Calculated properties

Q: What does PBE give for SnGeSiN₄ [Pm, No. 6] (under biaxial strain of -1% in the (100) plane)?
A: The lattice constant a is 8.074 Å, the unit-cell edge length b is 3.120 Å, the c-axis lattice parameter is 8.081 Å, the calculated density is 5.046 g/cc, the ⟨dNN⟩ is 1.837 Å and the shortest Si–neighbor distance in the first coordination shell is 1.718 Å.

Task: estimate the r²SCAN result for intermetallic ZnIn₅ [R32, No. 155].
Answer: lattice constant a 5.631 Å, c-axis lattice parameter 16.22 Å, calculated density 7.152 g/cc, ⟨dNN⟩ 3.234 Å, shortest In–neighbor distance in the first coordination shell 3.217 Å and maximum distance from In to its first-shell neighbors 3.321 Å

Q: What does PBE give for lead zinc sulfide (PbZnS₂) [I4/mcm, No. 140]?
A: The lattice constant a is 7.243 Å, the c-axis lattice parameter is 6.555 Å, the calculated density is 6.504 g/cc and the ⟨dNN⟩ is 2.589 Å.

Task: estimate the PBEsol result for intermetallic Mo₂AlCu [Pmm2, No. 25] (under an applied pressure of 8 GPa).
Answer: lattice constant a 2.652 Å, unit-cell edge length b 4.352 Å, c-axis lattice parameter 4.762 Å, calculated density 8.533 g/cc, ⟨dNN⟩ 2.570 Å and ⟨d⟩ from the Al site to its 12 NNs 2.693 Å

Q: What does PBE give for Ni₂SeS [P6̄m2, No. 187] (uniaxial strain ∥ [11̄00]: +1%)?
A: The lattice constant a is 3.591 Å, the c-axis lattice parameter is 5.230 Å, the calculated density is 6.548 g/cc, the ⟨dNN⟩ is 2.421 Å, the shortest S–neighbor distance in the first coordination shell is 2.406 Å and the maximum distance from S to its first-shell neighbors is 2.438 Å.

Task: estimate the PBEsol result for titanium aluminum carbide (Ti₃AlC₂) [P6₃/mmc, No. 194] (uniaxial strain ∥ [0001]: -1.5%).
Answer: lattice constant a 3.059 Å, c-axis lattice parameter 18.23 Å, calculated density 4.377 g/cc, ⟨dNN⟩ 2.209 Å, shortest Al–neighbor distance in the first coordination shell 2.844 Å and maximum distance from Al to its first-shell neighbors 3.059 Å
Measurements on unstrained Ti3AlC2 (hexagonal MAX phase (312), P63/mmc) find a = 3.072 Å (synchrotron powder XRD). Measurements on unstrained Ti3AlC2 (hexagonal, P63/mmc) find a density of 4.25 g/cm³.

Q: What does rev-vdW-DF2 give for YGe₂SbTe₅ [P3m1, No. 156] (uniaxial strain ∥ [0001]: +0.8%)?
A: The lattice constant a is 4.267 Å, the c-axis lattice parameter is 17.35 Å, the calculated density is 6.035 g/cc, the ⟨dNN⟩ is 2.981 Å, the shortest Te–neighbor distance in the first coordination shell is 2.928 Å and the maximum distance from Te to its first-shell neighbors is 3.272 Å.

Q: What does PBE give for Cd₃ZnSSe₃ [Pm, No. 6]?
A: The lattice constant a is 6.970 Å, the unit-cell edge length b is 4.250 Å, the c-axis lattice parameter is 7.357 Å, the calculated density is 5.118 g/cc, the ⟨dNN⟩ is 2.534 Å and the β (conventional cell) is 90.16 deg.

Q: What does LDA give for iron oxide (FeO) [I4̄m2, No. 119] (under an applied pressure of 6 GPa)?
A: The lattice constant a is 2.999 Å, the c-axis lattice parameter is 4.187 Å, the calculated density is 6.336 g/cc, the ⟨dNN⟩ is 1.829 Å, the shortest Fe–neighbor distance in the first coordination shell is 1.829 Å and the maximum distance from Fe to its first-shell neighbors is 1.829 Å.
Measurements on FeO (wüstite, Fm-3m) at ambient pressure find a density of 5.7 g/cm³.

Task: estimate the PBE result for InGaAlP3 [Imm2] (+1% biaxial strain in the (001) plane).
Answer: lattice constant a 4.030 Å, unit-cell edge length b 4.036 Å, c-axis lattice parameter 16.84 Å, calculated density 3.692 g/cc, ⟨dNN⟩ 2.431 Å and shortest Al–neighbor distance in the first coordination shell 2.400 Å

Q: What does PBEsol give for CoNi3Al4 [R-3m] (+1.5% biaxial strain in the (0001) plane)?
A: The lattice constant a is 4.094 Å, the c-axis lattice parameter is 19.66 Å, the calculated density is 5.985 g/cc, the ⟨dNN⟩ is 2.441 Å, the shortest Co–neighbor distance in the first coordination shell is 2.451 Å and the maximum distance from Co to its first-shell neighbors is 2.500 Å.

Task: estimate the PBE result for intermetallic HfPd₅ [F4̄3m, No. 216] (under an applied pressure of 10 GPa).
Answer: lattice constant a 7.212 Å, calculated density 12.58 g/cc, ⟨dNN⟩ 2.693 Å, shortest Hf–neighbor distance in the first coordination shell 2.991 Å, maximum distance from Hf to its first-shell neighbors 3.123 Å and dilatation ΔV/V -5.039 %